According to HSE03, IrCo2Al3 in P4/mmm (remark: doubtful) has a volume of 12 Å³/atom.

According to HSE, YCuMo2O8 in P-1 has a lowest optical phonon at the zone centre (negative if imaginary) of 56.54 cm⁻¹.

According to HSE, hexagonal chromium disilicide (-3% (0001) biaxial strain) has a lattice constant a of 4.220 Å, a lattice constant c of 6.383 Å, a density of 5.474 g/cm³, a mean distance to the nearest neighbour of 2.429 Å, a shortest distance from Si to its first shell of neighbours of 2.427 Å and a longest distance from Si to its first shell of neighbours of 2.453 Å. Experimentally, unstrained CrSi2 (P6422) has a = 4.428, c = 6.368 Å (diffraction). Experimentally, unstrained CrSi2 (hexagonal, P6222) has a density of 5 g/cm³ (theoretical density).

According to HSE12s, AgAs in P-3m1 has a calculated band gap of 0.0 eV.